Simulation summary

compound & symmetry & method & result & experimental value \\
\hline
CsBi3S5 & Pnma & DFT-HSE06 & calculated least direct gap 2.05 eV & - \\
cubic ZrCoAs & F$\bar{4}$3m, No. 216 & DFT-HSE06 & calculated least direct gap 2.64 eV & - \\
Na7Zn3Cl13 & P63 & DFT-HSE06 & calculated least direct gap 5.66 eV & - \\
CsTlBi2S4 & P2/m & DFT-HSE06 & calculated least direct gap 1.58 eV; calculated band gap with spin-orbit coupling 0.96 eV & - \\
orthorhombic PbTiO$_{3}$ (lead titanate) & Amm2, No. 38 & DFT-HSE06 & calculated least direct gap 3.71 eV; density 8.00 g/cm³; energy above competing phases 24 meV/atom & PbTiO3 (tetragonal, P4mm): density 7.94 g/cm³ (calculated from crystal structure) \\
beta-lead(II) oxide & Pbcm, No. 57 & DFT-HSE06 & calculated least direct gap 3.26 eV; calculated band gap with spin-orbit coupling 2.85 eV & band gap 2.7 eV (at an unstated temperature); PbO (P4/nmm): smallest direct gap 2.84 eV (300 K, optical absorption) \\
orthorhombic IrAsSe & Pmn2$_{1}$, No. 31 & r2SCAN+rVV10 & calculated least direct gap 1.58 eV & - \\
NaSbS2 & Cc & DFT-HSE06 & calculated least direct gap 1.73 eV & NaSbS2 (alloy, Fm-3m): smallest direct gap 2.0 eV (film, optical absorption) \\
monoclinic SnGeO$_{3}$ & C2/m, No. 12 & DFT-HSE06 & calculated least direct gap 3.77 eV & - \\
NaPbF3 & R3c & DFT-HSE06 & calculated least direct gap 5.78 eV & - \\
orthorhombic K$_{2}$TeS$_{2}$ & Imm2, No. 44 & DFT-HSE06 & calculated least direct gap 1.75 eV & - \\
Ag3AuI4 & P-43m & DFT-HSE06 & calculated least direct gap 1.97 eV & - \\